rev-vdW-DF2 run on BAs in P63/mmc (remark: without LO-TO splitting) finished: highest zone-center phonon frequency = 819 cm⁻¹ [observed: BAs (zinc blende, F-43m): highest zone-centre phonon 698 cm⁻¹ (single crystal, 294 K, Raman spectroscopy)]
PET-MAD-S 1.6 (machine-learned potential) run on In5GaAl2As6Sb2 in Pm (remark: without LO-TO splitting) finished: highest zone-center phonon frequency = 361 cm⁻¹
DFT (PBEsol) run on LiLaTi2O6 in I-42m (remark: without LO-TO splitting) finished: highest zone-center phonon frequency = 823 cm⁻¹
DFT (PBEsol) run on B3InP4 in P-4m2 (remark: without LO-TO splitting) finished: highest zone-center phonon frequency = 728 cm⁻¹